formula, space group, case, observed, theory, remark, volume [A^3/atom]
Pb2ZrTiO6, Pmm2, at 10 GPa, -, PBEsol, -, 12.6
BiOCl, Pnma, -, BiOCl (P4/nmm): volume = 18.59 Å³/atom (diffraction), PBE+D3(BJ), -, 19.4
hexagonal PrHfCo5, P63/mmc, -, -, PBE, -, 14.8
orthorhombic In3Ga2P3As2, Imm2, -, -, LDA, -, 23.6
cubic Cu, Fm-3m, -, volume = 11.60 Å³/atom (diffraction), PBEsol, -, 11.2
cubic K2RbBiF6, Fm-3m, -, -, r²SCAN, -, 22.9
tetragonal Mn2GaAlGe2, P4mm, -2.4% biaxial strain parallel to (110), -, PBEsol, -, 14.1
YInN2, P4/mmm, -, -, WC, -, 13.7
BiSbSeTe2, C2/m, -, -, PBE+D3(BJ), -, 30.6
orthorhombic TiTaNbRu3, Pmm2, at 2 GPa, -, r²SCAN, -, 15.2
hexagonal SiSn, P63/mmc, -, -, revPBE, -, 23.3
orthorhombic InGaSb2, C222, -, -, PBEsol, -, 24.8
PCl5, P21/c, -, -, optB88-vdW, -, 27.2
cubic Cs2IBr, Fm-3m, -, -, PBEsol, -, 42.4
orthorhombic KYGa2Sb2, Pmm2, at 3 GPa, -, LDA, -, 24.5
rhombohedral Si7C6Ge, R3m, -, -, GFN1-xTB (tight binding), -, 13.0
hexagonal Sc2MnSiN4, P-6m2, -, -, SevenNet-l3i5 (machine-learned potential), doubtful: it relaxed to a cell whose proportions differ from the given one's by over 8%, 11.4
hexagonal SiGe, P-6m2, -0.8% biaxial strain parallel to (0001), -, PBE, -, 21.7
ZrWSi4, F222, -, -, PBEsol, -, 14.7
orthorhombic Ba2Fe4P3Br3, Amm2, -3% uniaxial strain parallel to [100], -, PET-OMat-S (machine-learned potential), -, 23.7
orthorhombic TaVO5, Cmcm, -, TaVO5 (Pnma): volume = 16.19 Å³/atom (diffraction), PET-MAD-S 1.6 (machine-learned potential), -, 16.0
Ag, Fm-3m, -, volume = 16.87 Å³/atom (diffraction), WC, -, 16.9
rhombohedral Na2TaNbO6, R3, -, -, MACE-MPA-0 (machine-learned potential), -, 12.4
orthorhombic Ta2As3, Pnma, -, -, PBEsol, -, 17.6
B2 AuTi, Pm-3m, -, volume = 17.23 Å³/atom (diffraction), PBEsol, -, 16.8
Ce2TeS, P4/mmm, +0.5% biaxial strain in the (100) plane, -, PBEsol, -, 26.6
rhombohedral Zn2SeTe, R3m, -, -, LDA, -, 24.6
trigonal MgCd2ZnO4, P3m1, -1.2% biaxial strain parallel to (10-10), -, SevenNet-l3i5 (machine-learned potential), -, 14.5
rhombohedral SrCaSTe, R3m, +2% uniaxial strain parallel to [0001], -, rVV10, -, 30.3
β-SnS, Cmcm, +2.4% uniaxial strain parallel to [001], unstrained SnS (Pnma): volume = 24.31 Å³/atom (diffraction), LDA, -, 22.8
gamma-InSe, R3m, -, -, PBEsol+D3(BJ), -, 28.2
tetragonal MnSe, I-4m2, +2% biaxial strain parallel to (110), unstrained MnSe (P63mc): volume = 24.70 Å³/atom (diffraction), MACE-MPA-0 (machine-learned potential), doubtful, 27.1